DFT results

Calculations on a sheet of alpha-GeS (thickness of 3 layers) with r²SCAN yield an electron affinity χ of 3.5 eV. Experimentally, GeS (Pnma) has an electron affinity of 4.11 eV (photoemission ionisation energy minus band gap). Calculations on the (100) surface of ZrGa3 in I4/mmm (3.9 Å film) with GGA-PBE yield a surface energy γ of 1.4 J/m^2. Calculations on the (11$\bar{2}$0) facet of rhombohedral Br$_{2}$Cl$_{3}$Li$_{5}$ in R$\bar{3}$m (7.2 Å thick layer) with DFT-LDA yield a surface energy γ of 0.4 J/m^2. With GGA-PBEsol, we obtain for the (11$\bar{2}$0) facet of rhombohedral BiLiO$_{3}$ in R$\bar{3}$c (8.2 Å thick layer) an electron affinity χ of 7.3 eV. Calculations on the neutral F$_{\mathrm{i}}$ defect in rhombohedral BiFeLaO$_{6}$Sc in R3 (relative to the pure elements, supercell of 30 atoms) with GGA-PBEsol (remark: not the ground state) yield an E$_{form}$ of -1.7 eV. With GGA-PBEsol, we obtain for a (010) film of Cd2SnO4 (about 10 Å thick, with Zn for the outermost Cd) an average distance from each atom to its closest neighbor of 2.039 Å, a thickness t measured between outermost atomic centres of 8.109 Å and a substituent–host nearest-neighbor distance in the film of 1.910 Å. Calculations on HfVH4 in R-3m with GGA-PBE yield a lattice parameter a of 3.194 Å and a unit cell dimension c of 15.47 Å. With DFT-LDA, we obtain for a sheet of monoclinic BiSbSeTe$_{2}$ in Pm (thickness of 2 layers) an electron effective mass of 0.10 m_0.